How well do first-principles methods describe K2Cr3Cl2F6 (P21/c)?

Volume: calculated: r2SCAN+U 17.65 Å³/atom | lab: 17.41 Å³/atom (293 K, diffraction)